Calculated properties

crystal & symmetry & functional & elastic stiffness c33 [GPa] & elastic stiffness c44 [GPa] & elastic stiffness c66 [GPa] & experimental value \\
\hline
Al2Mn3O12Si3 & Ia-3d & vdW-DF2 & 260 & 77.2 & 77.2 & C44 = 95.2 GPa (spessartite, garnet, single crystal, 298 K, 95 mol% spessartite) \\
rock-salt KBr & Fm-3m & BEEF-vdW & 32.9 & 5.4 & 5.4 & C44 = 5.07 GPa (NaCl structure, single crystal, 298 K, adiabatic, ultrasonic) \\
Ni3Sn4 & C2/m & r²SCAN0 & 201 & 84.0 & 49.7 & - \\
BN & F-43m & vdW-DF2 & 759 & 408 & 408 & C44 = 480 GPa (cubic) \\
BaF4Mn & Cmc2_1 & PBE+U & 67.7 & 17.4 & 18.6 & - \\
N2O6Sr & Pa-3 & r²SCAN+D4 & 50.9 & 20.7 & 20.7 & C44 = 15.9 GPa (293 K, ultrasonic) \\
cubic BaSnO3 & Pm-3m & AM05 & 277 & 94.4 & 94.4 & - \\
huntite-type B4Fe3GdO12 & - & r²SCAN0 & 231 & 56.1 & 80.3 & - \\
zircon DyO4V & - & optB86b-vdW & 314 & 46.4 & 16.8 & C66 = 15 GPa (tetragonal I4_1/amd, 298 K, Brillouin scattering) \\
cubic O8W2Zr & P2_13 & rVV10 & 141 & 23.8 & 23.8 & C44 = 27.4 GPa (alpha, cubic, 300 K, resonant ultrasound) \\
filled skutterudite CeFe4P12 & Im-3 & B3LYP & 317 & 125 & 125 & - \\
Cl4CuRb2 & Cmce & LAK & 32.7 & 14.3 & 4.3 & - \\
F2Pb & Fm-3m & r²SCAN+D3 & 115 & 23.4 & 23.4 & C44 = 24.54 GPa (fluorite, single crystal) \\
cubic BaO3Zr & - & RPBE & 266 & 81.5 & 81.5 & - \\
skutterudite RhSb3 & - & rVV10 & 160 & 42.4 & 42.4 & - \\
wurtzite CuH & - & DFT (PBE) & 153 & 34.3 & 32.4 & - \\
L12 Rh3Zr & - & DFT-LDA & 378 & 168 & 168 & - \\
alpha-AlHO2 & - & BLYP & 219 & 88.9 & 111 & - \\
CGeV2 MAX phase & - & DFT-LDA & 321 & 172 & 93.5 & - \\
rutile F2Fe & P4_2/mnm & r²SCAN+rVV10 & 191 & 36.2 & 84.5 & C33 = 184 GPa (1.5 K) \\
CsCl-type CoTi & - & DFT (PBEsol) & 254 & 66.5 & 66.5 & C44 = 68 GPa (rectangular parallelepiped resonance) \\
LuMnO3 & P6_3cm & rVV10 & 333 & 92.6 & 54.7 & - \\
hauerite (MnS2) & Pa-3 & SCAN & 131 & 38.2 & 38.2 & - \\
NbSe3 & P2_1/m & optB88-vdW & 87.6 & 29.9 & 16.4 & - \\